Computed values

When LaY2LuO6(11-20) surface (P3m1) (7.4 Å film) is calculated with HSE06@PBE, the EA is 1.2 eV. We ran SevenNet-l3i5+D3(BJ) (machine-learned potential) on a neutral O interstitial in Be3CS (P3m1) (under -1.2% of biaxial strain in the (0001) plane (on the ordered crystal's own axes), 35-atom cell, from the pure elements) and found that its formation enthalpy is -1.5 eV. When a B-on-C substitution in Nb2AlC MAX phase (12.5% B) is calculated with GGA-PBE, the density of states within about 0.4 eV of the Fermi energy is 0.370 states/eV per atom. We ran GGA-PBE on a B-on-Si substitution (site 3 of 4) in SiO2 (P1) (1 in 8) and found that its unit-cell parameter a is 4.825 angstrom, its lattice constant b is 7.216 angstrom, its cell parameter along the c axis is 6.941 angstrom, its average bond length at the dopant site (4 nearest neighbors) is 1.475 angstrom and its volume change per atom is -6.055 %. We ran r²SCAN on a N-on-O substitution (4-fold site) in HfO2 (Pbca) (1 in 32) and found that its unit-cell parameter a is 5.179 angstrom, its lattice constant b is 5.311 angstrom, its cell parameter along the c axis is 10.11 angstrom, its average bond length at the dopant site (4 nearest neighbors) is 2.212 angstrom and its volume change per atom is 0.322 %. When SnSi5(11-20) surface (P3m1) (8.0 Å film, hydrogen-capped) is calculated with GGA-PBE, the computed smallest direct gap is 1.203 eV. When In4GaSb5 (Imm2) is calculated with GGA-PBEsol (remark: doubtful), the G_VRH is 19.28 GPa, the Young's modulus E in the Hill approximation is 50.47 GPa, the Poisson's ratio (Voigt–Reuss–Hill average) is 0.309, the calculated Vickers hardness (empirical relation) is 2.911 GPa, the longitudinal sound velocity vl (polycrystalline) is 3.512 km s⁻¹ and the vt (polycrystal) is 1.846 km s⁻¹. When a sheet of MnOF (Pnma) (2 layers) is calculated with PBE+U, the valence band maximum below the vacuum level is 7.7 eV. We ran GGA-PBE on the (010) surface of MoPt2 (Immm) (5.9 Å film) (remark: doubtful: it includes the strain energy of another functional's geometry) and found that its surface energy σ is 2.8 J/m^2. When a neutral H interstitial in TiNbCN (R3m) (28-atom cell, from the pure elements) is calculated with PET-OMat-S (machine-learned potential), the formation enthalpy is 1.5 eV. When orthorhombic LiMgN is calculated with GGA-PBEsol, the unit-cell parameter a is 7.151 angstrom, the lattice constant b is 3.480 angstrom, the cell parameter along the c axis is 4.989 angstrom, the density is 2.421 g/cm3, the average nearest-neighbor distance is 2.102 angstrom and the smallest interatomic separation is 2.094 angstrom. Measurements on it find a = 7.159, b = 3.507, c = 5.014 Å (powder, on the paper's own axes). Measurements on LiMgN (antifluorite type) find a density of 2.41 g/cm³. We ran GGA-PBEsol on Ta2NbWAl12 (Pmmm) and found that its density of states within about 0.4 eV of the Fermi energy is 0.243 states/eV per atom. We ran GGA-PBE on a Te-on-P substitution in BaPtP (P2_13) (1 in 8) and found that its density of states within about 0.4 eV of the Fermi energy is 0.416 states/eV per atom. We ran GGA-PBEsol on BaAg2As2(100) surface (I4/mmm) (4.5 Å film) and found that its average nearest-neighbor distance is 2.738 angstrom, its height difference between the highest and lowest nuclei in the film is 2.116 angstrom and its smallest interatomic separation is 2.568 angstrom. When MgPb(11-20) surface (R-3m) (8.9 Å film) is calculated with GGA-PBE, the surface energy σ is 0.5 J/m^2. We ran GGA-PBEsol on a (001) slab of YSb (about 12 Å thick) and found that its electron work function is 4.2 eV. We ran SevenNet-l3i5+D3(BJ) (machine-learned potential) on the (010) surface of InAlPAs (Cc) (8.2 Å film) and found that its surface energy σ is 0.9 J/m^2. We ran GGA-PBEsol on a (100) slab of TaMoGe2Si2 (about 8 Å thick (on the ordered crystal's own axes)) and found that its electron work function is 4.2 eV. We ran optB86b-vdW on anti-CdI2-type Ta2C(10-10) surface (8.0 Å film) and found that its electron work function is 4.0 eV. We ran GGA-PBEsol on MnCoPdNi (Pmm2) and found that its magnetization M is 1.5 μ_B/atom. When a neutral vacant Ga site in MnPtGa (P6_3/mmc) (36-atom cell) is calculated with GGA-PBEsol, the density of states within about 0.4 eV of the Fermi energy is 0.600 states/eV per atom, the spin polarisation of the electronic states near the Fermi level is -23.56 % and the maximum spin magnetic moment on a single atom is 3.361 μ_B. When a (0001) slab of Ru2Ir (about 13 Å thick ({111} on the underlying cubic axes), with Co for the outermost Ru) is calculated with revPBE, the density of states within about 0.2 eV of the Fermi energy is 1.254 states/eV per atom, the spin polarisation of the electronic states near the Fermi level is -34.56 % and the maximum spin magnetic moment on a single atom is 1.844 μ_B. We ran GGA-PBE on an Au-on-Mg substitution in zinc blende MgSe (1 in 27) and found that its net spin magnetisation per cell is 1 μ_B and its maximum spin magnetic moment on a single atom is 0.275 μ_B. When a (0001) film of Rh2S3 (about 8 Å thick) is calculated with rSCAN, the computed smallest direct gap is 0.583 eV.